Calculated properties

Q: What does r2SCAN give for rhombohedral Ho2Tm2Ir3 (R-3m)?
A: The volume per atom is 21 A^3/atom.

Task: estimate the HSE06+D3 result for orthorhombic La3AlTe6 (Cmc2_1).
Answer: volume per atom 34 A^3/atom

Q: What does r2SCAN give for MgTeO4 (P2/c)?
A: The volume per atom is 11 A^3/atom.

As measured, KBS2 (R-3c) has a volume of 24.41 Å³/atom (diffraction).
Task: estimate the r2SCAN result for rhombohedral KBS2 (R-3c).
Answer: volume per atom 25 A^3/atom